V4Rh4Ga2BiSb (I-4) by HSE06 (remark: without LO-TO splitting) → highest optical phonon frequency at Γ 280 cm^-1
NiSn (P63/mmc), on the lattice of IrSn by PBEsol (remark: without LO-TO splitting) → highest optical phonon frequency at Γ 162 cm^-1
cubic ruthenium ditelluride, at 2 GPa by r2SCAN → Poisson's ratio (Hill) 0.223, v_L (polycrystal) 5.256 km/s, speed of sound (shear waves, polycrystal) 3.137 km/s, Debye temperature from elastic constants 369.4 K
PbRhCl6 (R-3m) by PBEsol (remark: doubtful) → mass density 3.408 g/cc, a 11.30 angstrom, Pb-site bond length averaged over the 12 nearest neighbours 3.526 angstrom
Zr5VC6 (P-3m1), on the lattice of Ta5VC6 by PBEsol → basal-plane ρ_e-ph at room temperature 39.47 μΩ cm, phonon resistivity ρ_ph parallel to c at room temperature 31.30 μΩ cm, electron-phonon coupling parameter 0.360, mean free path l_e of conduction electrons at room temperature 8.407 nm
rhombohedral BaPd₂Sn (R-3m), fixed BaRh₂Sn cell by r2SCAN → density of states within about 0.2 eV of the Fermi energy 0.574 states/eV per atom, average Fermi velocity 6.204 10⁵ m/s
trigonal In₄P₂AsSb (P3m1) by PBEsol (remark: without LO-TO splitting) → highest optical phonon frequency at Γ 309 cm^-1
Li2YAlSe2S2 (C2) by PBEsol → Debye temperature from elastic constants 215.5 K
monoclinic CsRbThSrS₄ (P2/m) by r²SCAN+SOC → atomic volume 32 Å3/atom
tetragonal Y₄Pt₃Pd (P4/mmm) by PBEsol → resistivity ρ at 300 K 12 μΩ cm
Ag3Ga2 (P-3m1) by HISS+SOC → calculated VBM–CBM gap 0.0 eV
t-lanthanum vanadate by DD-PBE0 → calculated VBM–CBM gap 5.2 eV [experimental value: LaVO4 (monoclinic monazite, P21/c): band gap = 3.5 eV (powder)]
Rb2AsAgCl6 (Fm-3m), on the lattice of Rb2ScAgCl6 by r2SCAN (remark: without LO-TO splitting) → highest optical phonon frequency at Γ 276 cm^-1
orthorhombic yttrium orthoaluminate (Imma) by HSE06 → formation energy per atom -3.5 eV atom⁻¹ [experimental value: YAlO3 (perovskite, Pnma): formation enthalpy = -1813.4 kJ/mol (298 K)]
In3AsSb2 (P3m1) by r²SCAN+SOC → formation energy per atom -0.3 eV atom⁻¹
cubic Cu₃AsS₄ (P-43m), uniaxially strained by +2% along [110] by r2SCAN → mass density 4.464 g/cc, average nearest-neighbor distance ⟨d_NN⟩ 2.276 angstrom, minimum first-shell coordination distance d_min of As 2.295 angstrom, d_max from As to its first coordination shell 2.316 angstrom, average Poisson strain -0.629 % [experimental value: unstrained Cu3AsS4 (enargite, Pmn21): density = 4.45 g/cm³ (specific gravity)]
Au2HgGeS2Se2 (C2) by TASK (remark: doubtful) → hole effective mass (harmonic mean over directions) 0.998 m0
TiIrPt (P63/mmc) by PBEsol → density of states within about 0.2 eV of the Fermi energy 0.599 states/eV per atom, G_H 101.8 GPa, Young's modulus (Voigt–Reuss–Hill average) 270.9 GPa, C11 437.4 GPa, C12 238.9 GPa, C13 135.7 GPa
hexagonal Ti₃Ir₂CoAl₃ (P-62m) by BLYP → density of states within about 0.2 eV of the Fermi energy 0.531 states/eV per atom, spin polarisation near the Fermi level 11.97 %, maximum local spin moment 0.457 Bohr magnetons
tetragonal Ir₂ZnGa (P4/mmm), fixed Ir₂ZnAl cell by PBEsol → basal-plane ρ_e-ph at room temperature 2.898 μΩ cm, phonon resistivity ρ_ph parallel to c at room temperature 3.099 μΩ cm, electron-phonon coupling parameter 0.118, mean free path l_e of conduction electrons at room temperature 38.41 nm
trigonal MgZn₅Te₆ (P3m1) by LDA → hole effective mass (harmonic mean over directions) 0.265 m0
tetragonal ordered Si₀.₁₂₅Ge₀.₈₇₅ (P-4m2), uniaxially strained by -2% along [110] by Tersoff (force field) → atomic volume 22 Å3/atom
B1 silver chloride, uniaxially strained by -0.8% along [111] by r2SCAN → lowest zone-center optical phonon frequency (negative if imaginary) 113.6 cm^-1, direction-averaged optical dielectric constant 4.527, static refractive index n(0) averaged over directions 2.128, birefringence Δn (n_e − n_o) -0.008 [experimental value: unstrained AgCl (Fm-3m): electronic permittivity = 4; unstrained AgCl (chlorargyrite, Fm-3m): refractive index = 2.071 (at 589 nm)]
tetragonal YZnSbO (P4/nmm) by MACE-MPA-0 (machine-learned potential) → G_H 22.03 GPa, Young's modulus (Voigt–Reuss–Hill average) 60.36 GPa, C11 123.5 GPa, C12 64.11 GPa, C13 56.40 GPa, C33 101.6 GPa